[GFN1-xTB (tight binding)] SiC (R-3m), -0.8% uniaxial strain along [11-20] (remark: without LO-TO splitting): highest-frequency Γ mode without LO–TO splitting = 838 cm⁻¹; vs lab value: unstrained SiC (3C (zinc blende), F-43m): highest zone-centre phonon 797.5 cm⁻¹ (292 K, FTIR reflectance)
[LDA] lead bromide (PbBr2) (P63mc) (remark: without LO-TO splitting): highest-frequency Γ mode without LO–TO splitting = 154 cm⁻¹
[MACE-MPA-0 (machine-learned potential)] LiCu3O8 (Amm2) (remark: without LO-TO splitting): highest-frequency Γ mode without LO–TO splitting = 777 cm⁻¹
[PBE+D3(BJ)] zinc-blende cadmium selenide (F-43m) (remark: without LO-TO splitting): highest-frequency Γ mode without LO–TO splitting = 169 cm⁻¹; vs lab value: zone-centre TO phonon 169 cm⁻¹ (zincblende, 300 K)
[PBEsol] TeSe5 (P1), -3% uniaxial strain along [001] (remark: without LO-TO splitting): highest-frequency Γ mode without LO–TO splitting = 208 cm⁻¹
[GFN1-xTB (tight binding)] In3Al2P5 (Imm2) (remark: without LO-TO splitting): highest-frequency Γ mode without LO–TO splitting = 400 cm⁻¹
[PET-OMat-S (machine-learned potential)] ordered Hf0.5Ti0.5VO4 (Cmm2) (remark: without LO-TO splitting): highest-frequency Γ mode without LO–TO splitting = 767 cm⁻¹
[GFN1-xTB (tight binding)] ordered Sn0.25Ge0.75 (P63mc) (remark: without LO-TO splitting): highest-frequency Γ mode without LO–TO splitting = 237 cm⁻¹
[r2SCAN+rVV10] gallium(II) sulfide (GaS) (R-3m), biaxial ε_∥ = +2.4%, (0001) plane (remark: without LO-TO splitting): highest-frequency Γ mode without LO–TO splitting = 350 cm⁻¹; vs lab value: GaS (3R rhombohedral R-3m): highest zone-centre phonon 362 cm⁻¹ (film, Raman)
[rigid-ion Morse (force field)] BaSr2Zr3O9 (P4/mmm) (remark: without LO-TO splitting): highest-frequency Γ mode without LO–TO splitting = 879 cm⁻¹
[LDA] CaCu2Si2 (I4/mmm), at 8 GPa (remark: without LO-TO splitting): highest-frequency Γ mode without LO–TO splitting = 470 cm⁻¹
[PBEsol] CaBe2N2 (P-3m1) (remark: without LO-TO splitting): highest-frequency Γ mode without LO–TO splitting = 811 cm⁻¹
[AM05+U] sulvanite copper niobium sulfide, [001] axis strained uniaxially by +2% (remark: without LO-TO splitting): highest-frequency Γ mode without LO–TO splitting = 440 cm⁻¹; vs lab value: unstrained Cu3NbS4 (P-43m): highest zone-centre phonon 440 cm⁻¹ (infrared reflectivity)
[PBE] SnSSe, sheet, +0.8% biaxial strain in its plane (remark: without LO-TO splitting): highest-frequency Γ mode without LO–TO splitting = 306 cm⁻¹
[PBE] vacancy-ordered double perovskite rubidium hexabromostannate, biaxial ε_∥ = +0.5%, (110) plane (remark: without LO-TO splitting): highest-frequency Γ mode without LO–TO splitting = 199 cm⁻¹
[rigid-ion Morse (force field)] alpha-lithium oxide, +2% (111) biaxial strain, out-of-plane dimension fixed (remark: without LO-TO splitting): highest-frequency Γ mode without LO–TO splitting = 520 cm⁻¹; vs lab value: unstrained Li2O (antifluorite, Fm-3m): highest zone-centre phonon 520 cm⁻¹ (powder, Raman spectroscopy)
[PET-MAD-S 1.6 (machine-learned potential)] B2 MgTl (Pm-3m) (remark: without LO-TO splitting): highest-frequency Γ mode without LO–TO splitting = 147 cm⁻¹
[MACE-MPA-0+D3(BJ) (machine-learned potential)] BaAl2ZrO6 (R32) (remark: without LO-TO splitting): highest-frequency Γ mode without LO–TO splitting = 749 cm⁻¹
[PET-MAD-S 1.6 (machine-learned potential)] VMoZn6 (P4/mmm) (remark: without LO-TO splitting): highest-frequency Γ mode without LO–TO splitting = 269 cm⁻¹
[PBE] beta-molybdenum disilicide, biaxial ε_∥ = +3.6%, (0001) plane (remark: without LO-TO splitting): highest-frequency Γ mode without LO–TO splitting = 405 cm⁻¹; vs lab value: unstrained MoSi2 (I4/mmm): highest zone-centre phonon 440 cm⁻¹ (Raman scattering)
[LDA] ordered Sn0.125Si0.375Ge0.5 (Pmm2), biaxial ε_∥ = +2%, (001) plane (remark: without LO-TO splitting): highest-frequency Γ mode without LO–TO splitting = 390 cm⁻¹
[PBE] nitratine (NaNO3) (R-3c) (remark: without LO-TO splitting): highest-frequency Γ mode without LO–TO splitting = 1368 cm⁻¹; vs lab value: NaNO3 (R-3c): highest zone-centre phonon 1384 cm⁻¹ (powder, film, micro-Raman)
[GFN1-xTB (tight binding)] ordered In0.5Ga0.5As (P3m1) (remark: without LO-TO splitting): highest-frequency Γ mode without LO–TO splitting = 254 cm⁻¹
[LDA] Li2AuSn (F-43m) (remark: without LO-TO splitting): highest-frequency Γ mode without LO–TO splitting = 353 cm⁻¹
[MACE-MPA-0 (machine-learned potential)] rock-salt hafnium carbide, [001] axis strained uniaxially by -3% (remark: without LO-TO splitting): highest-frequency Γ mode without LO–TO splitting = 477 cm⁻¹
[PBEsol] ordered Sn0.5Ge0.5Pb3 (P-42m) (remark: without LO-TO splitting): highest-frequency Γ mode without LO–TO splitting = 158 cm⁻¹
[SevenNet-0 (machine-learned potential)] Pb2AsNbO6 (Pmm2) (remark: doubtful: it relaxed to a cell whose proportions differ from the given one's by over 8%; without LO-TO splitting): highest-frequency Γ mode without LO–TO splitting = 788 cm⁻¹
[PET-OMat-S (machine-learned potential)] Na6CS (P-6m2) (remark: without LO-TO splitting): highest-frequency Γ mode without LO–TO splitting = 312 cm⁻¹
[PBEsol] rock-salt CaTe (Fm-3m), -1% uniaxial strain along [001] (remark: without LO-TO splitting): highest-frequency Γ mode without LO–TO splitting = 175 cm⁻¹
[CHGNet 0.3.0 (machine-learned potential)] CuAu-ordered In0.5Ga0.5Sb, biaxial ε_∥ = +1%, (001) plane (remark: without LO-TO splitting): highest-frequency Γ mode without LO–TO splitting = 123 cm⁻¹
[PET-OMAD-S (machine-learned potential)] alpha-zirconium (remark: without LO-TO splitting): highest-frequency Γ mode without LO–TO splitting = 161 cm⁻¹
[MACE-MPA-0+D3(BJ) (machine-learned potential)] RbInZr2O6 (I-42m), at 6 GPa (remark: without LO-TO splitting): highest-frequency Γ mode without LO–TO splitting = 779 cm⁻¹